RbInS2 (C2/c, no. 15), r2SCAN+rVV10 optimized structure
functional: B3LYP
theoretical VBM–CBM gap: 3.5 eV

Sr-åkermanite (strontium magnesium disilicate) (P-421m, no. 113), using the r²SCAN-relaxed structure
functional: QSGW with the vertex
theoretical VBM–CBM gap: 9.0 eV
measured: optical gap = 7.29 eV (powder, 10 K, host exciton peak in synchrotron VUV excitation spectrum)

1T-PtS2 (P-3m1)
functional: DFT-HSE06
remark: it relaxed far from the starting structure
theoretical VBM–CBM gap: 2.3 eV
measured: band gap = 0.95 eV (layer-type structure)

ytterbium(II) chloride (YbCl2) (Pbca, no. 61)
functional: BLYP
theoretical VBM–CBM gap: 0.8 eV

cubic boron antimonide
functional: SCAN
theoretical VBM–CBM gap: 0.9 eV

rock-salt SrS (Fm-3m)
functional: vdW-DF2
theoretical VBM–CBM gap: 2.7 eV
measured: band gap = 4.1 eV (298 K)

LuFe2O4 (R-3m, no. 166)
functional: B3LYP
theoretical VBM–CBM gap: 1.6 eV
measured: optical gap = 0.5 eV (roughly, the onset of charge transfer from Fe²⁺ to Fe³⁺, at an unstated temperature, from optical transmittance, on a single crystal)

BiO(IO3) (Pca21)
functional: HSE06+D3
theoretical VBM–CBM gap: 3.7 eV
measured: optical gap = 3.27 eV (indirect, hydrothermal photocatalyst powder, UV-vis diffuse reflectance Tauc)

Na2SrGeS4 (R3c, no. 161)
functional: optB88-vdW
theoretical VBM–CBM gap: 2.5 eV
measured: optical gap = 3.8 eV (at an unstated temperature, from the absorption edge)

rock salt strontium telluride (Fm-3m, no. 225)
functional: PBE0
theoretical VBM–CBM gap: 3.1 eV
measured: smallest direct gap = 3.6 eV (optical spectroscopy)

RbSc(SeO3)2 (P63mc, no. 186), using the r²SCAN-relaxed structure
functional: r2SCANh
theoretical VBM–CBM gap: 5.6 eV
measured: optical gap = 4.9 eV (298 K, UV-vis diffuse reflectance)

NaCl-type strontium selenide, r2SCAN+rVV10 optimized structure
functional: DD-r2SCANH with spin-orbit coupling
theoretical VBM–CBM gap: 3.7 eV
measured: optical gap = 3.73 eV (NaCl type, 300 K, absorption edge)

chalcopyrite copper gallium selenide, using the r²SCAN-relaxed structure
functional: LAK
theoretical VBM–CBM gap: 0.9 eV
measured: band gap = 1.63 eV (chalcopyrite, 298 K)

iron pyroborate (Fe2B2O5) (P-1, no. 2), structure from r2SCAN with a Hubbard U correction
functional: PBE0
theoretical VBM–CBM gap: 4.3 eV
measured: band gap = 3.6 eV (absorption edge from diffuse reflectance)

montebrasite (LiAl(PO4)(OH))
functional: DFT (LDA)
theoretical VBM–CBM gap: 6.1 eV

akermanite dicalcium magnesium disilicate
functional: DFT-HSE06
theoretical VBM–CBM gap: 6.3 eV
measured: optical gap = 7.0 eV (roughly, between 10 K and room temperature, from the excitation spectra of Eu²⁺)

Bi4GeTe7 (P-3m1, no. 164), r2SCAN+rVV10 optimized structure
functional: LAK
theoretical VBM–CBM gap: 0.8 eV
measured: band gap = 0.21 eV (electrical resistivity)

orthorhombic yttrium orthoferrite (Pnma, no. 62)
functional: r2SCAN0
theoretical VBM–CBM gap: 5.1 eV
measured: band gap = 2.58 eV (indirect, n-type)

pyrite-type osmium ditelluride
functional: HSE06, corrected for spin-orbit coupling
theoretical VBM–CBM gap: 0.4 eV

barium zinc oxysulfide (BaZnOS) (Cmcm, no. 63), using the r²SCAN-relaxed structure
functional: PBE0
theoretical VBM–CBM gap: 4.1 eV
measured: band gap = 3.9 eV (powder, diffuse reflectance)

Sm4GaSbS9 (Aea2, no. 41)
functional: HSEsol
remark: 4f levels left out
theoretical VBM–CBM gap: 3.0 eV
measured: band gap = 2.23 eV (orthorhombic)

Ba3V2O8 (R-3m), on the r2SCAN structure
functional: PBEsol with ACBN0's U's
theoretical VBM–CBM gap: 4.5 eV
measured: band gap = 3.8 eV (powder, diffuse reflectance)

half-Heusler HfPdSn (F-43m, no. 216)
functional: PBE0
theoretical VBM–CBM gap: 1.2 eV

orthorhombic PdS2 (Pbca), on the r2SCAN+rVV10 structure
functional: r2SCAN with its own U and V
theoretical VBM–CBM gap: 0.9 eV
measured: band gap = 0.7 eV

monoclinic molybdenum dioxide
functional: DFT-HSE06
theoretical VBM–CBM gap: 0.3 eV

rock salt lithium chloride, using the r²SCAN-relaxed structure
functional: G0W0 from HSE06
theoretical VBM–CBM gap: 9.7 eV
measured: band gap = 9.5 eV (approximate, exciton absorption not clearly separated, optical absorption)

half-Heusler GdPdBi
functional: r2SCAN0
theoretical VBM–CBM gap: 1.0 eV
measured: band gap = 0.08 eV (polycrystal, Arrhenius slope of high-temperature resistivity)

Ni2Mo3O8 (P63mc, no. 186)
functional: revTPSS
theoretical VBM–CBM gap: 0.6 eV
measured: band gap = 1.7 eV (polar hexagonal A2Mo3O8 (kamiokite type), single crystal, optical transmittance)

α-rhodium sesquioxide, using the r²SCAN-relaxed structure
functional: r2SCANh
theoretical VBM–CBM gap: 2.0 eV
measured: band gap = 1.4 eV (I)

Pb3Bi(PO4)3 (Cc), on the r2SCAN structure
functional: GLLB-SC
theoretical VBM–CBM gap: 6.3 eV

Ba2BiInSe5 (Cmc21), on the r2SCAN+rVV10 structure
functional: HSE06 with spin-orbit coupling
theoretical VBM–CBM gap: 1.6 eV
measured: band gap = 1.4 eV

corundum-type Mg4Ta2O9 (P-3c1), on the r2SCAN structure
functional: CAM-B3LYP
theoretical VBM–CBM gap: 9.2 eV